DFT results

When Bi₂ZnB₂O₇ (Pba2, no. 32) is calculated with r2SCAN0, the volume is 12.0 Å³ per atom. In the lab, Bi2ZnB2O7 (Pba2) shows a volume of 12.13 Å³/atom (293 K, diffraction).
When tetragonal Fe₂B is calculated with PBE+D3, the volume is 8.7 Å³ per atom. Measurements on it find a volume of 9.24 Å³/atom (diffraction).
When rhombohedral Bi (R-3m) is calculated with LAK, the bulk modulus is 20 GPa. Measurements on it find a bulk modulus of 31.3 GPa (cast).
When 1T-HfTe2 (P-3m1) is calculated with PBE, the longitudinal speed of sound is 1.90 km/s, the transverse speed of sound is 1.20 km/s and the Debye temperature is 98.8 K.
When rock-salt BaSe (Fm-3m) (on the r2SCAN+rVV10 structure) is calculated with HSE06, the calculated least direct gap is 3.04 eV. Measurements on BaSe (Fm-3m) find a smallest direct gap of 3.66 eV (NaCl structure, 2 K, at X).
When CdSb (Pbca, no. 61) is calculated with MS2, the volume is 28.5 Å³ per atom. In experiments on it, the volume is 28.46 Å³/atom (diffraction).
When BiCdO₂Cl (P2₁/m, no. 11) is calculated with LAK, the formation energy is -1.47 eV per atom.
We ran BLYP on α-Zr (P6₃/mmc, no. 194) and found that its volume is 24.2 Å³ per atom. When Zr (P63/mmc) is measured, the volume is 23.28 Å³/atom (diffraction).
When antifluorite Mg₂Si is calculated with r2SCAN+rVV10, the longitudinal speed of sound is 7.97 km/s, the transverse speed of sound is 5.06 km/s and the Debye temperature is 600 K. In experiments on it, the Debye temperature is 398 K.
We ran BLYP on h-YInO₃ and found that its static dielectric constant is 14.6. When it is measured, the static permittivity is 10 (295 K, impedance spectroscopy).
We ran LDA on rhombohedral BiFeO₃ and found that its calculated band gap is 0.48 eV.
When chalcopyrite MgSiP2 (I-42d) (on the r2SCAN structure) is calculated with DD-r2SCANH, the calculated least direct gap is 2.24 eV. When it is measured, the band gap is 2.03 eV (chalcopyrite, 298 K, pseudodirect, E perpendicular to c, photoconductivity).
We ran PET-OMat, Reuss's bound at 300 K, on a structure that the potential relaxed and DFT didn't on rock salt CaSe and found that its bulk modulus is 46 GPa. In experiments on it, the bulk modulus is 51 GPa.
We ran G0W0@HSE06 on cubic BaZrO₃ (r2SCAN-optimized structure) and found that its calculated least direct gap is 5.89 eV. Measurements on it find a smallest direct gap of 4.89 eV (cubic perovskite, UV-visible transmittance).
We ran r2SCAN on monoclinic B2S3 (P21/c) and found that its calculated least direct gap is 2.73 eV.
When orthoferrite YbFeO₃ is calculated with PBE0, the spin moment of Yb is 0.99 μB and the spin moment of Fe is 3.98 μB.
When MnGa₄ (Im3̄m, no. 229) is calculated with PBE (remark: in its own antiferromagnetic order), the magnetic moment is 0.00 μB per atom.
When cubic Laves phase LaRh₂ is calculated with HSE06+D3, the lattice constant a is 7.490 Å. In the lab, it shows a = 7.647 Å (diffraction).
We ran r2SCAN0 on andradite (Ca₃Fe₂Si₃O₁₂) and found that its isotropic shear modulus is 94.9 GPa, its isotropic Young's modulus is 239 GPa, its isotropic Poisson's ratio is 0.259, its elastic constant C11 is 306 GPa, its elastic constant C12 is 94.9 GPa and its elastic constant C13 is 94.9 GPa. Experiment gives Ca3Fe2Si3O12 (Ia-3d) a shear modulus of 90 GPa (andradite garnet), a C11 of 289 GPa (andradite, garnet, single crystal, 298 K, 96 mol% andradite) and a C12 of 92 GPa (andradite, garnet, single crystal, 298 K, 96 mol% andradite).
When Cr2GeC MAX phase (P63/mmc) is calculated with PBE+D3, the bulk modulus is 204 GPa. As measured, it has a bulk modulus of 169 GPa (powder, synchrotron XRD in a diamond anvil cell to 48 GPa).
We ran HSE06 on Zn2SiO4 (R-3) and found that its calculated least direct gap is 4.78 eV. Experimentally, Zn2SiO4 (R-3) has a band gap of 5.4 eV (willemite).
We ran revPBE on α-SnSe (remark: of the electrons alone, at long wavelengths) and found that its refractive index is 3.74 and its birefringence is 0.327. In the lab, SnSe (Pnma) shows a refractive index of 3.8 (at 589 nm).
When Na2SrGeS4 (R3c) (on the r2SCAN structure) is calculated with B3LYP, the calculated band gap is 4.12 eV. When Na2SrGeS4 (R3c) is measured, the band gap is 3.8 eV (powder, optical absorption edge).
We ran revPBE+D3 on LiCaAlF₆ (LiCAF) and found that its bulk modulus is 66 GPa.